First-principles data

When trigonal KYMgGe2Se6 (No. 149) is calculated with r2SCAN+rVV10, the incompressibility is 24 GPa.
When hexagonal Nd3ZnAlO7 (neodymium zinc aluminum oxide) (No. 173) is calculated with HSE06 (remark: 4f levels left out), the theoretical minimum vertical gap between the valence and conduction bands is 4.99 eV.
When the (100) face of orthorhombic Sr3Pu2O7 (strontium plutonium oxide) (No. 36) (slab: large) is calculated with the study of adsorption in HSE06 (starting from r2SCAN+rVV10's structures), the E_ads of CO (HSE06) is -0.98 eV.
We ran r2SCAN+rVV10 on Sr2Al4PoTe7 (C2) and found that its ΔEf is -0.9 eV atom⁻¹.
When the (001) face of orthorhombic SrAl3 intermetallic (No. 63) is calculated with r2SCAN, the work function is 3.6 eV.
We ran r2SCAN on monoclinic Rb2Sb4O11 (No. 12) and found that its net spin moment is 0.0 μ_B/atom.
We ran r2SCAN+rVV10 on monoclinic NbNi2Te3 (niobium nickel telluride) (No. 11) and found that its elastic shear modulus is 20 GPa and its elastic modulus (E) is 51 GPa.
When the (11-22) face of trigonal AgTe (silver telluride) (No. 164) is calculated with r2SCAN+D4, the surface formation energy is 0.0 J m-2.
We ran r2SCAN on orthorhombic Cs3ZrNbAs4 (cesium zirconium niobium arsenide) (No. 19) and found that its ΔEf is -0.7 eV atom⁻¹.
We ran r2SCAN+rVV10 on orthorhombic rubidium zinc chloride (Rb2ZnCl4) (No. 62) and found that its volume is 29 Å³ per atom. In experiments on it, the volume is 30.66 Å³/atom (diffraction).
When tetragonal TaPd12Al3 intermetallic (No. 123) is calculated with r2SCAN, the incompressibility is 188 GPa.
When hexagonal cesium magnesium triiodide (CsMgI3) (No. 194) is calculated with r2SCAN+rVV10, the volume is 40 Å³ per atom.
When B2 ScIr is calculated with r2SCAN, the Fermi velocity (RMS average) is 6.76 10⁵ m/s, the ωp (E ∥ a) is 3.57 eV, the b-axis plasma energy ħω_p is 3.57 eV and the plasma energy along the c direction is 3.57 eV.
When monoclinic Cs3Pt2Se4 (cesium platinum selenide) (No. 15) is calculated with PBEsol, the incompressibility is 20 GPa.
When rhombohedral ordered In0.5Al1.5S3 (No. 160) is calculated with HSE06+D3, the theoretical band gap is 2.5 eV.
When orthorhombic Zr2S (zirconium sulfide) (No. 58) is calculated with r2SCAN+rVV10, the elastic shear modulus is 72 GPa and the elastic modulus (E) is 185 GPa.